Computed values

Task: estimate the vdW-DF result for orthorhombic ordered Mg<sub>0.75</sub>Cd<sub>0.25</sub>F<sub>2</sub> (No. 65).
Answer: CBM effective mass 0.58 m_0

Q: What does PBEsol give for SnGeSi2O8 (Immm)?
A: The longest Si bond length in the first coordination shell is 1.860 angstrom.

Q: What does PBEsol+D3(BJ) give for trigonal In<sub>2</sub>CS (No. 156) (+2% biaxial strain in the (0001) plane)?
A: The V/N is 21 A^3/atom.

Task: estimate the PET-OMAD-S (machine-learned potential) result for tetragonal Pb<sub>2</sub>ZrSnO<sub>6</sub> (No. 99) (-3.6% uniaxial strain along [001]).
Answer: elastic strain energy 11.72 meV/atom and applied uniaxial stress (σ > 0 for tension) -8.084 GPa

Q: What does vdW-DF give for trigonal ordered W<sub>0.5</sub>Mo<sub>0.5</sub>Se<sub>2</sub> (No. 164)?
A: The calculated bandgap energy is 0.8 eV.
Experiment gives W0.5Mo0.5Se2 (monolayer, P63/mmc) an optical gap of 1.65 eV (monolayer, 12 K, photoluminescence).

Q: What does AM05 give for α-hafnium?
A: The frequency of the lowest Γ-point optical mode (negative values denote imaginary frequencies) is 79.51 cm⁻¹.

Task: estimate the PET-OMAD-S (machine-learned potential) result for tetragonal scandium thiophosphate (No. 82) (remark: doubtful: it relaxed to a cell whose proportions differ from the given one's by over 8%).
Answer: c<sub>11</sub> 42.24 GPa, c<sub>12</sub> 24.23 GPa, c<sub>13</sub> 11.84 GPa, c<sub>33</sub> 23.62 GPa and c<sub>44</sub> 13.07 GPa

Q: What does PBEsol give for trigonal CrMoN<sub>2</sub> (No. 164) (-1% biaxial strain in the (10-10) plane) (remark: doubtful)?
A: The density of states within about 0.2 eV of the Fermi energy is 0.658 states/eV per atom and the average Fermi velocity is 4.427 10⁵ m/s.